Simulation summary

[SCAN+rVV10] Hf2InN2 in P2/m: average volume per atom = 16.1 A^3/atom
[MEAM (force field)] PdAl in P213: average volume per atom = 13.6 A^3/atom
[PBEsol] IrSi in P4/nmm: average volume per atom = 13.7 A^3/atom; vs observed: IrSi (Pnma): volume = 13.99 Å³/atom (diffraction)
[PBEsol] TmBi2O4Br in P4/mmm, ε_biax = +0.75% in the (001) plane: average volume per atom = 17.0 A^3/atom; vs observed: unstrained TmBi2O4Br (P4/mmm): volume = 16.95 Å³/atom (diffraction)
[MS-PBEl] Pd5Zn in Cmmm: average volume per atom = 14.5 A^3/atom
[AM05] ZrRuAuZn in I-4m2: average volume per atom = 15.9 A^3/atom
[PET-MAD-S 1.6 (machine-learned potential)] KIF in I4/mmm: average volume per atom = 27.6 A^3/atom
[CHGNet 0.3.0 (machine-learned potential)] PtAu2 in C2/m, -2.4% uniaxial strain parallel to [100]: average volume per atom = 17.3 A^3/atom
[r2SCAN+SOC] InCdBiBr2Cl4 in C2: average volume per atom = 33.2 A^3/atom
[r2SCANh] La6IrO12 in R-3, +2.4% uniaxial strain parallel to [0001]: average volume per atom = 16.1 A^3/atom
[r2SCAN+SOC] niobium monoxide in R-3m: average volume per atom = 10.9 A^3/atom; vs observed: NbO (Pm-3m): volume = 12.44 Å³/atom (diffraction)
[OFR2] copper germanide in I4/mmm: average volume per atom = 12.2 A^3/atom